Compound	Space group	System	Method	Result	measured
TaNb<sub>4</sub>C<sub>5</sub>	P-6m2	-	PET-OMAD-S (machine-learned potential)	incompressibility 263 GPa	-
L12 TaIr<sub>3</sub>	-	-	PBE	cell volume per atom 15.1 Å3/atom	volume = 14.70 Å³/atom (diffraction)
hexagonal MnSb	-	-	AM05	calculated band gap E<sub>g</sub> 0.00 eV	-
Pb<sub>2</sub>GeSn	P3m1	-	SevenNet-l3i5 (machine-learned potential)	incompressibility 42 GPa	-
GaAl<sub>3</sub>N<sub>4</sub>	P-43m	-	LDA	unit-cell edge length a 4.362 Å; ρ 4.135 g/cm3; average distance from each atom to its closest neighbor 1.883 Å	-
Na2CsScF6	I4/m, no. 87	-	PET-MAD-S 1.6+D3(BJ) (machine-learned potential)	ΔH<sub>f</sub> -3.37 eV/atom	-
K<sub>3</sub>RbSeTe<sub>4</sub>	R3m	-	PBE0	calculated band gap E<sub>g</sub> 1.86 eV	-
Li<sub>5</sub>In<sub>4</sub>	P-3m1	+2.4% axial strain along [11-20] at fixed cross-section	r2SCAN	distance from indium to the furthest atom in its first coordination sphere 3.524 Å	-